Relaxed structures from a DFT study of Si on W's site in WS2 (P63/mmc)

They can include metastable forms and reference structures, such as a clean host or a free molecule. Learned potentials proposed many of the starting structures, and made any amorphous part.

A periodic cell (S36SiW17, charge +1, atomic moments summing to 0.9 μB), relaxed in r2SCAN+rVV10 with forces of up to 0.29 eV/Å left:
54
Lattice="9.5115 0 0 4.7557 8.2372 0 0 0 12.4942" pbc="T T T"
S 4.761 0.907 1.542
S 7.973 6.42 1.509
S 11.088 6.406 1.533
S 1.58 0.899 1.625
S 7.958 0.919 1.633
S 9.507 3.641 1.63
S 3.187 3.664 1.566
S 6.365 3.669 1.562
S 4.783 6.43 1.57
W 3.233 1.843 3.126
W 6.279 1.841 3.118
Si 9.551 1.844 3.114
W 4.768 4.584 3.124
W 11.138 4.62 3.122
W 7.897 4.655 3.124
W 6.424 7.239 3.121
W 9.516 7.316 3.122
W 12.646 7.251 3.12
S 1.573 0.904 4.611
S 7.963 0.923 4.599
S 9.507 3.64 4.613
S 4.765 0.909 4.703
S 3.182 3.667 4.682
S 6.367 3.668 4.68
S 4.778 6.434 4.674
S 7.975 6.417 4.737
S 11.089 6.411 4.709
S 3.168 1.829 7.813
S 6.339 1.828 7.812
S 9.51 1.829 7.812
S 4.752 4.575 7.813
S 7.926 4.574 7.812
S 11.095 4.574 7.811
S 6.339 7.322 7.814
S 9.51 7.324 7.814
S 12.68 7.321 7.811
W 1.589 0.92 9.368
W 4.76 0.922 9.369
W 7.932 0.921 9.368
W 3.175 3.666 9.368
W 6.346 3.665 9.366
W 9.516 3.665 9.367
W 4.759 6.413 9.367
W 7.932 6.412 9.368
W 11.102 6.41 9.367
S 3.167 1.83 10.925
S 6.34 1.83 10.923
S 9.509 1.83 10.923
S 4.753 4.575 10.921
S 7.924 4.574 10.921
S 11.094 4.575 10.923
S 6.339 7.322 10.923
S 9.512 7.32 10.921
S 12.678 7.322 10.923

A periodic cell (S36SiW17, charge +1, atomic moments summing to 0.8 μB), relaxed in r2SCAN+rVV10 with forces of up to 0.11 eV/Å left:
54
Lattice="9.5115 0 0 4.7557 8.2372 0 0 0 12.4942" pbc="T T T"
S 4.752 0.904 1.531
S 7.958 6.424 1.493
S 11.08 6.413 1.529
S 1.566 0.906 1.628
S 7.952 0.929 1.636
S 9.494 3.649 1.629
S 3.168 3.662 1.564
S 6.358 3.666 1.563
S 4.766 6.427 1.566
W 3.235 1.831 3.123
W 6.264 1.834 3.117
Si 9.537 1.847 3.121
W 4.757 4.581 3.119
W 11.127 4.636 3.117
W 7.88 4.678 3.122
W 6.416 7.23 3.117
W 9.499 7.318 3.119
W 12.637 7.253 3.122
S 1.566 0.905 4.613
S 7.952 0.929 4.603
S 9.495 3.65 4.611
S 4.753 0.906 4.708
S 3.167 3.664 4.675
S 6.357 3.666 4.677
S 4.766 6.428 4.673
S 7.959 6.424 4.746
S 11.078 6.414 4.71
S 3.168 1.829 7.809
S 6.34 1.828 7.808
S 9.51 1.829 7.809
S 4.753 4.575 7.81
S 7.926 4.574 7.81
S 11.096 4.574 7.808
S 6.339 7.322 7.812
S 9.512 7.324 7.813
S 12.681 7.321 7.809
W 1.588 0.92 9.368
W 4.758 0.921 9.368
W 7.931 0.92 9.368
W 3.173 3.664 9.367
W 6.345 3.663 9.367
W 9.515 3.663 9.367
W 4.758 6.411 9.368
W 7.931 6.411 9.368
W 11.102 6.408 9.367
S 3.168 1.83 10.928
S 6.34 1.829 10.927
S 9.51 1.83 10.927
S 4.753 4.574 10.925
S 7.926 4.574 10.924
S 11.094 4.575 10.927
S 6.339 7.323 10.925
S 9.513 7.321 10.923
S 12.679 7.322 10.927

A periodic cell (S76SiW37, charge +1, atomic moments summing to 0.9 μB), relaxed in r2SCAN+rVV10:
114
Lattice="-11.0967 -8.2372 0 -12.6819 5.4914 0 -6.341 0 -12.4942" pbc="T T T"
S -15.831 3.65 -10.95
S -15.88 -7.307 -10.861
S -23.773 -4.576 -10.929
S -20.608 -4.574 -10.928
S -17.437 -4.604 -10.862
S -14.268 -4.577 -10.924
S -25.342 -1.843 -10.944
S -22.19 -1.827 -10.933
S -19.019 -1.805 -10.943
S -15.849 -1.806 -10.946
S -12.685 -1.831 -10.932
S -9.535 -1.848 -10.95
S -23.78 0.913 -10.933
S -20.609 0.916 -10.934
S -17.438 0.922 -10.93
S -14.267 0.917 -10.934
S -11.116 0.905 -10.946
S -7.902 0.926 -10.864
S -19.024 3.665 -10.925
Si -17.429 -6.397 -9.37
W -14.192 -6.413 -9.37
W -25.364 -3.664 -9.371
W -22.185 -3.658 -9.371
W -12.684 -3.663 -9.372
W -19.054 -3.598 -9.37
W -15.827 -3.594 -9.37
W -7.978 -0.97 -9.374
W -23.773 -0.915 -9.371
W -20.608 -0.908 -9.371
W -17.431 -0.912 -9.371
W -14.268 -0.91 -9.371
W -11.099 -0.917 -9.373
W -22.197 1.825 -9.372
W -19.025 1.835 -9.371
W -15.847 1.833 -9.371
W -12.682 1.827 -9.372
W -9.58 1.829 -9.372
W -17.389 4.514 -9.371
S -15.881 -7.308 -7.881
S -17.436 -4.606 -7.879
S -7.904 0.924 -7.88
S -20.608 -4.576 -7.814
S -14.267 -4.576 -7.818
S -11.097 -4.578 -7.81
S -25.342 -1.843 -7.797
S -22.19 -1.827 -7.809
S -19.019 -1.805 -7.798
S -15.848 -1.806 -7.796
S -12.685 -1.831 -7.812
S -9.536 -1.848 -7.796
S -20.609 0.917 -7.809
S -17.438 0.922 -7.812
S -14.266 0.917 -7.81
S -11.116 0.904 -7.798
S -15.831 3.65 -7.792
S -19.026 3.666 -7.819
S -12.676 3.66 -7.813
S -17.437 -6.406 -4.682
S -14.267 -6.406 -4.684
S -11.096 -6.405 -4.685
S -22.191 -3.662 -4.684
S -19.02 -3.661 -4.685
S -15.852 -3.661 -4.684
S -12.682 -3.66 -4.683
S -9.51 -3.661 -4.683
S -20.607 -0.915 -4.685
S -17.436 -0.916 -4.684
S -14.266 -0.915 -4.683
S -11.096 -0.914 -4.682
S -7.926 -0.913 -4.685
S -4.755 -0.913 -4.685
S -19.022 1.832 -4.685
S -15.851 1.832 -4.684
S -12.68 1.832 -4.683
S -9.51 1.83 -4.684
S -14.267 4.577 -4.684
W -12.681 -7.321 -3.125
W -20.607 -4.575 -3.124
W -17.437 -4.576 -3.122
W -14.266 -4.576 -3.123
W -11.096 -4.576 -3.124
W -7.926 -4.576 -3.125
W -22.193 -1.83 -3.126
W -19.023 -1.83 -3.125
W -15.852 -1.831 -3.124
W -12.681 -1.83 -3.123
W -9.51 -1.83 -3.124
W -6.34 -1.829 -3.124
W -17.437 0.916 -3.125
W -14.267 0.916 -3.124
W -11.096 0.916 -3.122
W -7.925 0.916 -3.123
W -4.755 0.916 -3.123
W -15.852 3.662 -3.124
W -12.681 3.663 -3.124
S -14.266 -6.407 -1.563
S -11.096 -6.407 -1.565
S -22.193 -3.659 -1.564
S -19.023 -3.66 -1.564
S -15.851 -3.661 -1.563
S -12.68 -3.661 -1.562
S -9.511 -3.662 -1.564
S -6.341 -3.661 -1.565
S -20.608 -0.916 -1.564
S -17.437 -0.914 -1.565
S -14.267 -0.915 -1.564
S -11.096 -0.915 -1.563
S -7.925 -0.916 -1.564
S -4.755 -0.914 -1.565
S -15.852 1.831 -1.565
S -12.682 1.833 -1.564
S -9.511 1.832 -1.564
S -6.34 1.831 -1.563
S -14.267 4.578 -1.563

A periodic cell (S76SiW37, charge +1, atomic moments summing to 0.8 μB), relaxed in r2SCAN+rVV10:
114
Lattice="-11.0967 -8.2372 0 -12.6819 5.4914 0 -6.341 0 -12.4942" pbc="T T T"
S -15.831 3.65 -10.95
S -15.88 -7.307 -10.861
S -23.773 -4.576 -10.929
S -20.608 -4.574 -10.928
S -17.437 -4.604 -10.862
S -14.268 -4.577 -10.924
S -25.342 -1.843 -10.944
S -22.19 -1.827 -10.933
S -19.019 -1.805 -10.943
S -15.849 -1.806 -10.946
S -12.685 -1.831 -10.932
S -9.535 -1.848 -10.95
S -23.78 0.913 -10.933
S -20.609 0.916 -10.934
S -17.438 0.922 -10.93
S -14.267 0.917 -10.934
S -11.116 0.905 -10.946
S -7.902 0.926 -10.864
S -19.024 3.665 -10.925
Si -17.429 -6.397 -9.37
W -14.192 -6.413 -9.37
W -25.364 -3.664 -9.371
W -22.185 -3.658 -9.371
W -12.684 -3.663 -9.372
W -19.054 -3.598 -9.37
W -15.827 -3.594 -9.37
W -7.978 -0.97 -9.374
W -23.773 -0.915 -9.371
W -20.608 -0.908 -9.371
W -17.431 -0.912 -9.371
W -14.268 -0.91 -9.371
W -11.099 -0.917 -9.373
W -22.197 1.825 -9.372
W -19.025 1.835 -9.371
W -15.847 1.833 -9.371
W -12.682 1.827 -9.372
W -9.58 1.829 -9.372
W -17.389 4.514 -9.371
S -15.881 -7.308 -7.881
S -17.436 -4.606 -7.879
S -7.904 0.924 -7.88
S -20.608 -4.576 -7.814
S -14.267 -4.576 -7.818
S -11.097 -4.578 -7.81
S -25.342 -1.843 -7.797
S -22.19 -1.827 -7.809
S -19.019 -1.805 -7.798
S -15.848 -1.806 -7.796
S -12.685 -1.831 -7.812
S -9.536 -1.848 -7.796
S -20.609 0.917 -7.809
S -17.438 0.922 -7.812
S -14.266 0.917 -7.81
S -11.116 0.904 -7.798
S -15.831 3.65 -7.792
S -19.026 3.666 -7.819
S -12.676 3.66 -7.813
S -17.437 -6.406 -4.682
S -14.267 -6.406 -4.684
S -11.096 -6.405 -4.685
S -22.191 -3.662 -4.684
S -19.02 -3.661 -4.685
S -15.852 -3.661 -4.684
S -12.682 -3.66 -4.683
S -9.51 -3.661 -4.683
S -20.607 -0.915 -4.685
S -17.436 -0.916 -4.684
S -14.266 -0.915 -4.683
S -11.096 -0.914 -4.682
S -7.926 -0.913 -4.685
S -4.755 -0.913 -4.685
S -19.022 1.832 -4.685
S -15.851 1.832 -4.684
S -12.68 1.832 -4.683
S -9.51 1.83 -4.684
S -14.267 4.577 -4.684
W -12.681 -7.321 -3.125
W -20.607 -4.575 -3.124
W -17.437 -4.576 -3.122
W -14.266 -4.576 -3.123
W -11.096 -4.576 -3.124
W -7.926 -4.576 -3.125
W -22.193 -1.83 -3.126
W -19.023 -1.83 -3.125
W -15.852 -1.831 -3.124
W -12.681 -1.83 -3.123
W -9.51 -1.83 -3.124
W -6.34 -1.829 -3.124
W -17.437 0.916 -3.125
W -14.267 0.916 -3.124
W -11.096 0.916 -3.122
W -7.925 0.916 -3.123
W -4.755 0.916 -3.123
W -15.852 3.662 -3.124
W -12.681 3.663 -3.124
S -14.266 -6.407 -1.563
S -11.096 -6.407 -1.565
S -22.193 -3.659 -1.564
S -19.023 -3.66 -1.564
S -15.851 -3.661 -1.563
S -12.68 -3.661 -1.562
S -9.511 -3.662 -1.564
S -6.341 -3.661 -1.565
S -20.608 -0.916 -1.564
S -17.437 -0.914 -1.565
S -14.267 -0.915 -1.564
S -11.096 -0.915 -1.563
S -7.925 -0.916 -1.564
S -4.755 -0.914 -1.565
S -15.852 1.831 -1.565
S -12.682 1.833 -1.564
S -9.511 1.832 -1.564
S -6.34 1.831 -1.563
S -14.267 4.578 -1.563

A periodic cell (S36SiW17, charge -2), relaxed in r2SCAN+rVV10 with forces of up to 0.17 eV/Å left:
54
Lattice="9.5115 0 0 4.7557 8.2372 0 0 0 12.4942" pbc="T T T"
S 7.854 0.858 1.508
S 9.514 3.737 1.514
S 11.069 6.418 1.519
S 4.7 0.9 1.561
S 3.16 3.61 1.606
S 6.313 3.672 1.558
S 4.795 6.392 1.603
S 7.889 6.45 1.6
S 1.386 1.003 1.9
Si 9.123 2.036 2.913
W 6.271 1.818 3.101
W 4.734 4.554 3.142
W 7.905 4.59 3.102
W 11.109 4.628 3.11
W 12.641 7.231 3.106
W 9.511 7.314 3.143
W 3.207 1.795 3.222
W 6.345 7.271 3.234
S 8.032 0.911 4.524
S 9.55 3.538 4.536
S 4.807 0.888 4.745
S 3.146 3.665 4.702
S 6.348 3.65 4.674
S 7.972 6.35 4.714
S 4.727 6.369 4.711
S 11.09 6.407 4.717
S 1.681 0.827 4.834
S 3.165 1.831 7.802
S 6.338 1.832 7.81
S 9.506 1.833 7.808
S 4.751 4.577 7.808
S 7.923 4.575 7.812
S 11.09 4.579 7.811
S 6.336 7.323 7.804
S 9.507 7.325 7.81
S 12.677 7.327 7.811
W 1.587 0.921 9.364
W 4.755 0.923 9.369
W 7.928 0.924 9.373
W 3.171 3.665 9.37
W 6.34 3.667 9.371
W 9.512 3.667 9.374
W 4.757 6.414 9.37
W 7.926 6.415 9.369
W 11.097 6.415 9.373
S 3.162 1.829 10.931
S 6.335 1.832 10.933
S 9.511 1.83 10.932
S 4.749 4.578 10.932
S 7.919 4.579 10.931
S 11.094 4.578 10.931
S 6.336 7.327 10.93
S 9.506 7.325 10.931
S 12.679 7.325 10.932

A periodic cell (S76SiW37, charge -2), relaxed in r2SCAN+rVV10 with forces of up to 0.11 eV/Å left:
114
Lattice="-11.0967 -8.2372 0 -12.6819 5.4914 0 -6.341 0 -12.4942" pbc="T T T"
S -20.642 -4.577 -10.961
S -17.431 -4.511 -10.982
S -9.552 -1.875 -10.952
S -19.037 -1.814 -10.953
S -15.854 -1.804 -10.956
S -7.996 0.849 -10.987
S -11.135 0.891 -10.954
S -23.797 -4.589 -10.917
S -14.263 -4.633 -10.895
S -25.399 -1.854 -10.887
S -12.702 -1.852 -10.925
S -22.204 -1.842 -10.928
S -23.797 0.886 -10.917
S -20.622 0.908 -10.921
S -17.443 0.915 -10.914
S -14.275 0.913 -10.926
S -18.99 3.649 -10.895
S -15.873 3.675 -10.884
S -16.044 -7.236 -10.598
Si -17.823 -6.209 -9.585
W -22.2 -3.672 -9.374
W -12.691 -3.678 -9.355
W -19.068 -3.638 -9.408
W -15.809 -3.609 -9.39
W -7.965 -1.009 -9.39
W -23.78 -0.943 -9.354
W -20.608 -0.922 -9.369
W -17.442 -0.926 -9.373
W -14.287 -0.918 -9.368
W -11.113 -0.932 -9.376
W -22.221 1.816 -9.363
W -19.032 1.817 -9.355
W -15.844 1.819 -9.352
W -12.683 1.806 -9.365
W -9.57 1.825 -9.409
W -14.231 -6.423 -9.264
W -25.361 -3.68 -9.329
W -17.429 4.522 -9.261
S -17.402 -4.692 -7.979
S -7.825 0.911 -7.975
S -20.609 -4.597 -7.826
S -14.277 -4.562 -7.785
S -11.107 -4.597 -7.797
S -25.319 -1.862 -7.754
S -19.023 -1.854 -7.809
S -22.187 -1.85 -7.806
S -15.864 -1.826 -7.798
S -12.693 -1.837 -7.809
S -9.541 -1.85 -7.8
S -20.627 0.895 -7.804
S -17.445 0.895 -7.805
S -14.264 0.898 -7.799
S -11.089 0.894 -7.807
S -19.061 3.628 -7.783
S -15.821 3.611 -7.753
S -12.666 3.634 -7.798
S -15.747 -7.403 -7.66
S -17.436 -6.406 -4.686
S -14.266 -6.405 -4.687
S -11.097 -6.404 -4.682
S -22.193 -3.66 -4.683
S -19.02 -3.661 -4.686
S -15.853 -3.661 -4.686
S -12.681 -3.659 -4.684
S -9.51 -3.659 -4.682
S -20.607 -0.914 -4.682
S -17.438 -0.915 -4.683
S -14.267 -0.914 -4.683
S -11.095 -0.913 -4.684
S -7.925 -0.912 -4.685
S -4.755 -0.915 -4.686
S -19.022 1.831 -4.682
S -15.852 1.83 -4.681
S -12.68 1.833 -4.682
S -9.507 1.832 -4.686
S -14.267 4.578 -4.681
W -12.683 -7.32 -3.119
W -20.608 -4.574 -3.121
W -17.438 -4.577 -3.121
W -14.267 -4.576 -3.122
W -11.096 -4.574 -3.119
W -7.926 -4.577 -3.119
W -22.194 -1.829 -3.121
W -19.024 -1.832 -3.119
W -15.853 -1.831 -3.121
W -12.681 -1.829 -3.121
W -9.51 -1.829 -3.12
W -6.34 -1.83 -3.12
W -17.438 0.915 -3.119
W -14.266 0.916 -3.12
W -11.094 0.917 -3.121
W -7.924 0.917 -3.121
W -4.754 0.915 -3.125
W -15.853 3.661 -3.12
W -12.68 3.663 -3.118
S -14.268 -6.404 -1.559
S -11.095 -6.405 -1.557
S -22.191 -3.656 -1.554
S -19.022 -3.661 -1.557
S -15.852 -3.66 -1.558
S -12.683 -3.659 -1.559
S -9.509 -3.659 -1.557
S -6.34 -3.66 -1.556
S -20.61 -0.916 -1.554
S -17.438 -0.915 -1.557
S -14.267 -0.914 -1.558
S -11.095 -0.913 -1.558
S -7.924 -0.913 -1.559
S -4.754 -0.914 -1.558
S -15.851 1.831 -1.558
S -12.68 1.832 -1.557
S -9.509 1.834 -1.558
S -6.338 1.831 -1.559
S -14.266 4.577 -1.557

A periodic cell (S36SiW17, charge +1, atomic moments summing to 0.9 μB), relaxed in r2SCAN+rVV10 with forces of up to 0.11 eV/Å left:
54
Lattice="9.5115 0 0 4.7557 8.2372 0 0 0 12.4942" pbc="T T T"
S 7.82 0.848 1.454
S 6.263 3.687 1.534
S 9.496 3.75 1.473
S 11.044 6.414 1.519
S 4.683 0.908 1.589
S 3.145 3.607 1.63
S 4.789 6.445 1.642
S 7.887 6.447 1.595
S 1.429 0.977 1.877
Si 9.094 2.035 2.805
W 6.289 1.857 3.09
W 7.858 4.553 3.088
W 11.11 4.643 3.114
W 12.601 7.236 3.1
W 4.721 4.579 3.154
W 9.512 7.308 3.154
W 3.21 1.791 3.268
W 6.423 7.272 3.288
S 8.063 0.919 4.497
S 9.553 3.5 4.503
S 4.854 0.893 4.745
S 6.332 3.648 4.69
S 3.137 3.67 4.731
S 8.007 6.287 4.74
S 4.724 6.414 4.721
S 11.081 6.405 4.729
S 1.739 0.789 4.866
S 3.167 1.829 7.814
S 6.341 1.831 7.813
S 9.507 1.831 7.815
S 4.75 4.579 7.812
S 7.925 4.575 7.814
S 11.09 4.577 7.811
S 6.34 7.323 7.815
S 9.507 7.324 7.814
S 12.676 7.327 7.812
W 1.588 0.921 9.369
W 4.755 0.921 9.371
W 7.928 0.924 9.374
W 3.17 3.667 9.367
W 6.342 3.668 9.367
W 9.512 3.666 9.372
W 4.756 6.415 9.368
W 7.926 6.415 9.371
W 11.098 6.414 9.368
S 3.164 1.832 10.931
S 6.334 1.835 10.927
S 9.51 1.832 10.931
S 4.749 4.58 10.925
S 7.918 4.579 10.927
S 11.095 4.58 10.926
S 6.336 7.327 10.931
S 9.508 7.325 10.928
S 12.677 7.322 10.926

A periodic cell (S76SiW37, charge +1, atomic moments summing to 0.8 μB), relaxed in r2SCAN+rVV10:
114
Lattice="-11.0967 -8.2372 0 -12.6819 5.4914 0 -6.341 0 -12.4942" pbc="T T T"
S -20.669 -4.563 -10.98
S -17.444 -4.491 -11.035
S -8.022 0.84 -11.035
S -23.81 -4.585 -10.908
S -14.277 -4.643 -10.863
S -25.402 -1.857 -10.868
S -12.7 -1.86 -10.919
S -9.561 -1.881 -10.938
S -22.213 -1.829 -10.915
S -19.049 -1.81 -10.948
S -15.858 -1.8 -10.947
S -23.799 0.891 -10.903
S -20.612 0.911 -10.911
S -17.453 0.919 -10.905
S -14.282 0.908 -10.914
S -11.146 0.896 -10.95
S -18.987 3.672 -10.857
S -15.874 3.675 -10.862
S -16.017 -7.25 -10.605
Si -17.864 -6.186 -9.682
W -22.204 -3.671 -9.369
W -19.084 -3.655 -9.423
W -15.842 -3.607 -9.393
W -7.988 -0.987 -9.389
W -20.618 -0.923 -9.361
W -17.453 -0.93 -9.368
W -14.278 -0.929 -9.36
W -11.112 -0.926 -9.37
W -22.209 1.806 -9.35
W -12.69 1.81 -9.358
W -9.564 1.845 -9.425
W -25.362 -3.685 -9.309
W -12.698 -3.682 -9.34
W -23.785 -0.929 -9.335
W -19.033 1.823 -9.334
W -15.856 1.805 -9.338
W -14.217 -6.46 -9.222
W -17.383 4.529 -9.207
S -17.407 -4.722 -7.994
S -7.807 0.928 -7.994
S -20.613 -4.595 -7.83
S -14.295 -4.564 -7.772
S -11.106 -4.589 -7.78
S -19.03 -1.874 -7.817
S -22.188 -1.849 -7.795
S -15.873 -1.835 -7.802
S -12.692 -1.836 -7.798
S -9.542 -1.846 -7.799
S -20.622 0.894 -7.786
S -17.451 0.886 -7.788
S -14.262 0.885 -7.791
S -11.08 0.909 -7.814
S -19.07 3.648 -7.764
S -12.659 3.628 -7.786
S -25.289 -1.87 -7.724
S -15.795 3.575 -7.723
S -15.705 -7.43 -7.624
S -17.437 -6.406 -4.68
S -14.264 -6.407 -4.68
S -11.095 -6.404 -4.678
S -22.191 -3.659 -4.68
S -19.02 -3.661 -4.683
S -15.854 -3.66 -4.683
S -12.68 -3.659 -4.681
S -9.508 -3.658 -4.678
S -20.606 -0.913 -4.681
S -17.437 -0.914 -4.68
S -14.266 -0.913 -4.681
S -11.093 -0.911 -4.679
S -7.924 -0.91 -4.678
S -4.753 -0.916 -4.677
S -19.02 1.833 -4.677
S -15.851 1.83 -4.676
S -12.679 1.832 -4.678
S -9.506 1.832 -4.68
S -14.266 4.577 -4.677
W -12.681 -7.321 -3.12
W -20.607 -4.574 -3.121
W -17.438 -4.576 -3.121
W -14.268 -4.575 -3.125
W -11.095 -4.574 -3.12
W -7.924 -4.576 -3.12
W -22.191 -1.828 -3.122
W -19.022 -1.83 -3.122
W -15.853 -1.83 -3.122
W -12.681 -1.828 -3.123
W -9.509 -1.828 -3.12
W -6.339 -1.829 -3.118
W -17.436 0.915 -3.118
W -14.266 0.916 -3.12
W -11.094 0.918 -3.12
W -7.924 0.919 -3.118
W -4.754 0.916 -3.122
W -15.851 3.661 -3.118
W -12.679 3.663 -3.121
S -14.268 -6.403 -1.564
S -11.094 -6.406 -1.562
S -22.191 -3.657 -1.559
S -19.022 -3.66 -1.561
S -15.853 -3.66 -1.564
S -12.684 -3.658 -1.565
S -9.508 -3.659 -1.562
S -6.34 -3.661 -1.558
S -20.608 -0.916 -1.559
S -17.438 -0.917 -1.561
S -14.267 -0.915 -1.562
S -11.096 -0.913 -1.562
S -7.925 -0.913 -1.559
S -4.753 -0.914 -1.559
S -15.85 1.83 -1.559
S -12.68 1.834 -1.56
S -9.51 1.835 -1.559
S -6.338 1.832 -1.56
S -14.265 4.575 -1.56

A periodic cell (S36SiW17, charge +1, net moment 1 μB), relaxed in HSE06:
54
Lattice="9.5115 0 0 4.7557 8.2372 0 0 0 12.4942" pbc="T T T"
S 4.757 0.902 1.54
S 7.952 6.423 1.513
S 11.081 6.42 1.533
S 1.562 0.913 1.636
S 7.959 0.933 1.641
S 9.499 3.643 1.637
S 3.16 3.659 1.582
S 6.353 3.662 1.579
S 4.762 6.421 1.576
W 3.24 1.816 3.121
W 6.273 1.822 3.119
Si 9.537 1.848 3.121
W 4.753 4.577 3.12
W 7.888 4.669 3.121
W 11.116 4.65 3.117
W 6.4 7.242 3.119
W 9.504 7.318 3.12
W 12.638 7.261 3.12
S 1.563 0.912 4.604
S 7.96 0.932 4.599
S 9.5 3.644 4.603
S 4.757 0.902 4.7
S 3.16 3.661 4.657
S 6.353 3.662 4.661
S 4.761 6.421 4.663
S 7.953 6.423 4.727
S 11.081 6.419 4.705
S 3.169 1.829 7.82
S 6.341 1.829 7.82
S 9.511 1.83 7.821
S 4.754 4.575 7.822
S 7.926 4.575 7.821
S 11.096 4.575 7.82
S 6.34 7.322 7.822
S 9.511 7.324 7.822
S 12.682 7.322 7.821
W 1.589 0.92 9.368
W 4.76 0.921 9.368
W 7.932 0.92 9.367
W 3.174 3.664 9.367
W 6.346 3.665 9.367
W 9.516 3.665 9.367
W 4.76 6.412 9.368
W 7.931 6.411 9.367
W 11.102 6.411 9.366
S 3.169 1.83 10.915
S 6.341 1.83 10.915
S 9.511 1.83 10.914
S 4.754 4.575 10.913
S 7.926 4.575 10.913
S 11.095 4.576 10.914
S 6.34 7.323 10.914
S 9.513 7.322 10.912
S 12.68 7.322 10.914

A periodic cell (S36SiW17, charge +1, net moment 1 μB), relaxed in DD-RSH-CAM:
54
Lattice="9.5115 0 0 4.7557 8.2372 0 0 0 12.4942" pbc="T T T"
S 4.755 0.905 1.538
S 7.953 6.424 1.512
S 11.082 6.415 1.54
S 1.56 0.914 1.634
S 7.96 0.933 1.638
S 9.497 3.643 1.633
S 3.166 3.659 1.577
S 6.355 3.663 1.573
S 4.762 6.421 1.574
W 3.233 1.82 3.124
W 6.271 1.829 3.118
Si 9.537 1.85 3.122
W 4.754 4.576 3.119
W 11.119 4.636 3.118
W 7.889 4.663 3.121
W 6.403 7.243 3.117
W 9.502 7.321 3.119
W 12.64 7.266 3.12
S 1.56 0.913 4.607
S 7.96 0.933 4.6
S 9.498 3.644 4.608
S 4.756 0.906 4.703
S 3.164 3.661 4.663
S 6.355 3.664 4.667
S 4.762 6.421 4.664
S 7.953 6.423 4.727
S 11.082 6.417 4.698
S 3.169 1.829 7.819
S 6.34 1.828 7.819
S 9.51 1.829 7.819
S 4.752 4.575 7.82
S 7.926 4.574 7.819
S 11.096 4.574 7.818
S 6.339 7.322 7.82
S 9.511 7.323 7.821
S 12.681 7.321 7.819
W 1.589 0.92 9.368
W 4.76 0.921 9.369
W 7.932 0.92 9.368
W 3.174 3.665 9.368
W 6.346 3.665 9.367
W 9.516 3.665 9.367
W 4.759 6.412 9.368
W 7.931 6.412 9.368
W 11.102 6.41 9.367
S 3.168 1.83 10.917
S 6.341 1.83 10.916
S 9.511 1.83 10.916
S 4.754 4.575 10.915
S 7.925 4.574 10.914
S 11.095 4.575 10.916
S 6.339 7.323 10.916
S 9.513 7.321 10.914
S 12.679 7.322 10.916
